Simulation summary

crystal & space group & case & experiment & functional & result \\
\hline
tetragonal BaTiO3 & P4mm & - & volume 12.85 Å³/atom (diffraction) & r²SCAN+SOC & cell volume per atom 13 A^3/atom \\
Ruddlesden-Popper Ba2SnO4 & I4/mmm & -3.6% biaxial strain in the (001) plane & - & DFT-PBE & calculated lowest direct band-gap energy E_dir 3.049 eV \\
Ga2InSb3 & Cm & - & - & PET-MAD-S 1.6+D3(BJ) (machine-learned potential) & B_0 47 GPa \\
cubic O3SrTi & Pm-3m & - & formation enthalpy -398.9 kcal/mol & MACE-MPA-0 (machine-learned potential) & heat of formation -3.3 eV/atom \\
beta-O7Si2Y2 & C2/m & - & - & PBEsol0 & calculated band gap 7.1 eV \\
Al3B5C & Amm2 & under biaxial strain of -1.5% in the (001) plane & - & DFT-PBE & a-axis length 3.451 Å; lattice constant b 2.886 Å; cell length c 15.32 Å; mass per unit volume 3.199 g cm⁻³; average nearest-neighbour interatomic distance 1.902 Å; shortest Al nearest-neighbour distance 2.345 Å \\
MoS6Se2W3 & Imm2 & under biaxial strain of +1% in the (010) plane & - & PBE+D3(BJ) & hole eff. mass (directional harmonic avg.) 0.676 m_e; total energy per atom referenced to zero strain 2.898 meV atom⁻¹; direction-averaged in-plane stress σ_ip (positive for tension) 2.681 GPa \\
Cs2HgSe & Fm-3m & - & - & DFT-PBEsol & elastic stiffness c44 12.72 GPa; Poisson's ratio (Voigt–Reuss–Hill average) 0.284; longitudinal wave velocity of the polycrystalline aggregate 2.139 km s⁻¹; polycrystalline shear wave velocity 1.175 km s⁻¹; Θ_D (elastic) 116.2 K \\
HfMoS4 & - & sheet & - & DFT-PBEsol & heat of formation -1.1 eV/atom \\
OSnTi2 & Cmmm & - & - & DFT-PBEsol & cell volume per atom 15 A^3/atom \\
ReTaV & Imma & - & - & DFT-PBEsol & heat of formation -0.3 eV/atom \\
Ba2LaTaO6 & Pmm2 & - & - & DFT-PBEsol & mass per unit volume 6.476 g cm⁻³; average nearest-neighbour interatomic distance 2.132 Å; a-axis length 4.048 Å; lattice constant b 7.940 Å; cell length c 5.508 Å; average nearest-neighbor distance at the 5-coordinate La site 2.313 Å \\